Benchmark for Fe5B2Si (I4/mcm)

Lattice constant c
- calculated, DFT (r2SCAN): 10.26 Å
- calculated, DFT (LDA): 9.888 Å
- calculated, DFT (PBEsol): 10.17 Å
- calculated, DFT (PBE): 10.3 Å
- experiment: 10.32 Å (Cr5B3 type)
- experiment: 10.336 Å (tetragonal Cr5B3 type, 300 K, powder XRD)
- experiment: 10.348 Å (tetragonal Cr5B3-type, X-ray powder diffraction)
- experiment: 10.339 Å (tetragonal Cr5B3 type, 20 K, powder XRD)

Lattice constant a
- calculated, DFT (r2SCAN): 5.544 Å
- calculated, DFT (LDA): 5.412 Å
- calculated, DFT (PBEsol): 5.465 Å
- calculated, DFT (PBE): 5.507 Å
- experiment: 5.54 Å (Cr5B3 type)
- experiment: 5.551 Å (tetragonal Cr5B3 type, 300 K, powder XRD)